Computed values

When TiHfC$_2$O$_8$ (No. 119) (under an applied pressure of 1.5 GPa) is calculated with PBEsol, the lattice constant a is 6.268 Å, the lattice constant c is 5.317 Å, the density is 6.016 g/cm³, the mean distance to the nearest neighbour is 1.507 Å and the mean distance from the Ti site to its 8 nearest neighbours is 2.070 Å.
When ReMo$_2$TiTe$_8$ (No. 187) is calculated with rev-vdW-DF2, the lattice constant a is 3.606 Å, the lattice constant c is 27.56 Å, the density is 7.740 g/cm³ and the mean distance to the nearest neighbour is 2.736 Å.
We ran PBE on NaH$_6$TeO$_6$F (No. 146) (-0.8% axial strain in the [0001] direction) and found that its lattice constant a is 6.143 Å, its lattice constant c is 13.39 Å, its density is 3.091 g/cm³, its mean distance to the nearest neighbour is 1.202 Å, its shortest distance from F to its first shell of neighbours is 1.503 Å and its longest distance from F to its first shell of neighbours is 1.503 Å.
When CoAg3 (P-6m2) (+2% biaxial strain in the (0001) plane) is calculated with PBE, the lattice constant a is 2.881 Å, the lattice constant c is 9.218 Å, the density is 9.585 g/cm³, the mean distance to the nearest neighbour is 2.771 Å, the shortest distance from Ag to its first shell of neighbours is 2.735 Å and the longest distance from Ag to its first shell of neighbours is 2.952 Å.
As measured, W2C (P-31m) has a = 5.19, c = 4.724 Å (neutron powder diffraction). As measured, W2C (hexagonal (L'3), P63/mmc) has a density of 17.34 g/cm³ (X-ray density). We ran r2SCAN on ε-Fe2N-type tungsten hemicarbide and found that its lattice constant a is 5.234 Å, its lattice constant c is 4.750 Å, its density is 16.79 g/cm³, its mean distance to the nearest neighbour is 2.103 Å, its shortest distance from W to its first shell of neighbours is 2.098 Å and its longest distance from W to its first shell of neighbours is 2.120 Å.
In experiments on unstrained Sr2MgWO6 (I4/m), a = 5.588, c = 7.949 Å (295 K, X-ray diffraction). We ran PBE on strontium magnesium tungstate (No. 87) (under biaxial strain of -2% in the (001) plane) and found that its lattice constant a is 5.514 Å, its lattice constant c is 8.189 Å, its density is 6.394 g/cm³, its mean distance to the nearest neighbour is 2.077 Å, its shortest distance from O to its first shell of neighbours is 1.924 Å and its longest distance from O to its first shell of neighbours is 2.139 Å.
We ran PBEsol on ordered Hf$_{0.25}$Zr$_{0.75}$O$_2$ (No. 12) and found that its lattice constant a is 11.86 Å, its lattice constant b is 3.575 Å, its lattice constant c is 6.191 Å, its density is 7.457 g/cm³, its mean distance to the nearest neighbour is 2.181 Å and its β of the conventional cell is 100.0 °.
We ran r2SCAN on Al$_3$YLa$_2$O$_9$ (No. 123) (under biaxial strain of -0.75% in the (001) plane) and found that its lattice constant a is 3.725 Å, its lattice constant c is 11.32 Å, its density is 6.255 g/cm³, its mean distance to the nearest neighbour is 2.015 Å, its shortest distance from Y to its first shell of neighbours is 2.600 Å and its longest distance from Y to its first shell of neighbours is 2.634 Å.
We ran r2SCAN on V$_3$Ta$_3$B$_8$ (No. 8) (under biaxial strain of -2.4% in the (001) plane) and found that its lattice constant a is 13.68 Å, its lattice constant b is 2.982 Å, its lattice constant c is 6.443 Å, its density is 10.13 g/cm³, its mean distance to the nearest neighbour is 1.979 Å and its shortest distance from Ta to its first shell of neighbours is 2.287 Å.
When CdCl6PbSn (P312) is calculated with PBEsol, the lattice constant a is 6.970 Å, the lattice constant c is 5.970 Å, the density is 4.304 g/cm³ and the mean distance to the nearest neighbour is 2.685 Å.
When ordered Si$_{0.5}$Ge$_{0.5}$ (No. 51) (under biaxial strain of +1.2% in the (100) plane) is calculated with PBEsol, the lattice constant a is 3.904 Å, the lattice constant b is 3.982 Å, the lattice constant c is 5.618 Å, the density is 3.829 g/cm³, the mean distance to the nearest neighbour is 2.402 Å and the shortest distance from Ge to its first shell of neighbours is 2.429 Å.
When HfCo$_2$Si$_2$ (No. 139) (+2.4% axial strain in the [001] direction) is calculated with PBEsol, the lattice constant a is 3.665 Å, the lattice constant c is 9.750 Å, the density is 8.940 g/cm³, the mean distance to the nearest neighbour is 2.349 Å, the shortest distance from Si to its first shell of neighbours is 2.224 Å and the longest distance from Si to its first shell of neighbours is 2.354 Å.